DFT results

SnSi2CGe2 (I-4m2), (100) surface, 7.3 Å film
functional: WC
remark: doubtful: it includes the strain energy of another functional's geometry
surface formation energy: 0.5 J m-2

wurtzite InP (P63mc)
functional: DFT-PBE
calculated band-gap energy: 0.5 eV
measured: InP (P63mc): band gap = 1.42 eV (nanostructure, 300 K, photoluminescence)

face-centered cubic elemental ruthenium(111) slab, 8.8-Å-thick slab
functional: DFT-PBEsol
N(E) within ~0.2 eV of EF: 1.706 states/eV per atom

NiCoFe(010) slab (Imm2), 3.5-Å-thick slab
functional: PET-OMat-S (machine-learned potential)
surface formation energy: 2.5 J m-2

ordered GeS0.5Te0.5(11-20) slab (R3m), 10.0-Å-thick slab
functional: HSE06@PBE
calculated lowest direct band-gap energy E_dir: 1.028 eV

PtTiSi2 (Pm), Ag incorporated on the Pt sublattice (site 2 of 4), 1-in-8 replacement
functional: MACE-MPA-0 (machine-learned potential)
substitution energy E_sub: 1.7 eV

Ga3AlP4 (Cm)
functional: RPBE
average volume per atom: 22 Å³/atom

wurtzite magnesium selenide
functional: DFT-PBEsol
calculated lowest direct band-gap energy E_dir: 2.517 eV
measured: MgSe (zinc blende, F-43m): band gap = 4.05 eV (300 K)

elemental barium-I, neutral lattice vacancy, supercell size: 32 atoms
functional: optB88-vdW
N(E) within ~0.4 eV of EF: 1.521 states/eV per atom

ZrTi2HfO8 (Amm2)
functional: vdW-DF-cx
remark: doubtful: it includes the strain energy of another functional's geometry
excess enthalpy over a mechanical mixture of Amm2 Hf3ZrO8 and Amm2 Ti3ZrO8: 40.84 meV per atom

Sr3Si2Sb4 (C2/c), Se incorporated on the Sb sublattice (next to 1 Si), 1-in-16 replacement
functional: DFT-r2SCAN
unit-cell parameter a: 9.707 angstrom
unit-cell parameter b: 18.12 angstrom
cell length c: 7.919 angstrom
average nearest-neighbor distance at the doped site: 2.409 angstrom
volume change per atom: -1.372 %

Ga4P2AsSb(010) slab (Cm), 8.0-Å-thick slab
functional: DFT-PBEsol
E_vac − E_VBM: 5.0 eV